Simulation summary

NiAs-type MgTe in P6_3/mmc, F_Te / derived from HSE06, and from a hydrogen-like model (on r2SCAN+rVV10's band mass), and from the study of a defect (r2SCAN+rVV10, against HSE06's band edges) / charged-defect formation energy of ionized fluorine (Fermi energy at the CBM) 1.63 eV
Ca2WO5 in P2_1/c / r2SCAN+U / density 5.55 g/cc / energy above the lowest-energy combination of other phases 39 meV/atom
CsBC2F8 in P2_1/m / r²SCAN / mean atomic volume 15.0 Å3/atom; vs lab value: volume 15.45 Å³/atom (diffraction)
defect chalcopyrite ZnAl2Te4 / DD-r2SCANH with spin-orbit coupling / difference between the lowest direct and fundamental band gaps (E_dir − E_g) in DD-r2SCANH 0.15 eV